Computed values

At the DFT (PBE) level, BiNaO6Ti2 in R3 shows a softest optical mode frequency at q = 0 (negative if unstable) of 94.72 cm-1, an ε∞ (isotropic average) of 6.431, an isotropically averaged refractive index n(λ → ∞) of 2.536 and a birefringence (ne − no) of -0.260. Measurements on BiNaO6Ti2 (alloy, R3c) find a refractive index of 2.321 (film, transmission fringes).